Computed values

PBEsol predicts that Sn$_2$Si$_4$C$_5$Ge [Pm] (+2.4% uniaxial strain along [100], other dimensions held) has a mean density of states in a window of roughly ±0.4 eV centred on E$_F$ of 0.101 states/eV per atom, an E$_{strain}$ of 5.645 meV/atom and a uniaxial normal stress (compression negative) of 5.745 GPa. PET-OMAD-S (machine-learned potential) gives cubic LaAlO3 [Pm-3m] (+1.5% uniaxial strain along [110]) an E$_{strain}$ of 2.663 meV/atom and a uniaxial normal stress (compression negative) of 5.110 GPa. vdW-DF-cx gives Nb [Im-3m] a bulk modulus of 188 GPa. In experiments on it, the bulk modulus is 171 GPa (isothermal, diamond anvil cell XRD). PBE+D3 gives ordered LiGa$_{0.5}$Al$_{0.5}$Ge [F$\bar{4}$3m] (remark: doubtful: it includes the strain energy of another functional's geometry) an E − E(R3m ordering) of -0.043 meV/atom. SevenNet-l3i5 (machine-learned potential) gives Al$_3$PAs$_2$ [Imm2] (remark: without LO-TO splitting) a maximum zone-center phonon frequency (no LO-TO splitting) of 406 1/cm. LDA gives ordered SnS$_{1.5}$Se$_{0.5}$ [Pm] (+2% biaxial strain in the (100) plane) (remark: doubtful) an electron effective mass of 0.31 m_0. PBEsol predicts that ReWCr$_2$Zr$_2$ [C2/m] has an average volume per atom of 16.1 Å³/atom. vdW-DF-cx gives AlAgSeS [I2$_1$2$_1$2$_1$] a lowest optical phonon frequency at Γ (imaginary shown as negative) of -28.15 1/cm. PBEsol predicts that ordered ScIn$_{0.5}$Ga$_{0.5}$O$_3$ [R3] (-1.5% biaxial strain in the (0001) plane) (remark: doubtful) has a direction-averaged hole mass m$_h$ (harmonic mean) of 1.957 m_0. PBEsol predicts that tetragonal SnO (started as P4/nmm) has a computed band gap E$_g$ of 0.00 eV. Measurements on SnO (P4/nmm) find a band gap of 0.7 eV. PBE gives WC-type VN a heat of formation of -1.19 eV per atom. In experiments on VN (Fm-3m), the formation enthalpy is -220 kJ/mol. PET-OMat-S (machine-learned potential) predicts that ordered HgS$_{0.5}$Se$_{0.5}$ [R$\bar{3}$m] has an average volume per atom of 23.1 Å³/atom.